Simulation summary

Measurements on HfO2 (phase not stated) find a smallest direct gap of 5.9 eV. When tetragonal hafnium oxide is calculated with HSE03, the calculated E$_{g}$ (direct) is 6.150 eV.

We ran MACE-MPA-0 (machine-learned potential) on BaZr3O6 (P4/mmm) and found that its frequency of the lowest Γ-point optical mode (negative values denote imaginary frequencies) is -205.3 1/cm.

We ran HSE06@PBE on Pb$_{3}$Si$_{3}$N$_{8}$ (R3) and found that its calculated E$_{g}$ (direct) is 1.361 eV.

When WSnO$_{5}$ (C2) is calculated with hybrid DFT (HSE06), the calculated energy gap is 3.68 eV.

Experiment gives Bi2MnSr (I4/mmm) an ordered moment of 3.75 μB (for Mn, at 10 K, by neutron diffraction, on a single crystal). We ran B3LYP on Bi$_{2}$MnSr (I-4m2) (ε = +2.25% along [110], all other strain components zero) and found that its highest spin magnetic moment among all atomic sites is 4.165 μB.

When anti-Th3P4-type Bi$_{3}$La$_{4}$ is calculated with vdW-DF-C09, the density of states within about 0.4 eV of the Fermi energy is 0.959 states/eV per atom.

We ran DFT (PBE) on Hf$_{3}$ZrO$_{8}$ (Cm) (remark: doubtful) and found that its harmonic average of the effective mass of holes over crystal directions is 4.707 m₀.

When NbFe$_{3}$Li$_{2}$O$_{8}$ (Cc) is calculated with PBE+U, the highest spin magnetic moment among all atomic sites is 4.280 μB.

When VMoP2 (P-6m2) is calculated with DFT (PBEsol), the density of states within about 0.2 eV of the Fermi energy is 0.786 states/eV per atom.

We ran PBE+D3(BJ) on Bi$_{2}$MnTe$_{4}$ (R-3m) (uniaxial strain ∥ [11-20]: +1.5%) (remark: not the ground state) and found that its net magnetization is 0.71 μ_B/atom.

We ran DFT (PBE) on InTl$_{5}$Y$_{2}$ (I4/mmm) (remark: doubtful) and found that its density of states within about 0.2 eV of the Fermi energy is 0.490 states/eV per atom.

We ran DFT (r2SCAN) on Cu$_{2}$CsCl$_{3}$ (Cmcm) and found that its longest Cs bond length in the first coordination shell is 3.629 Å.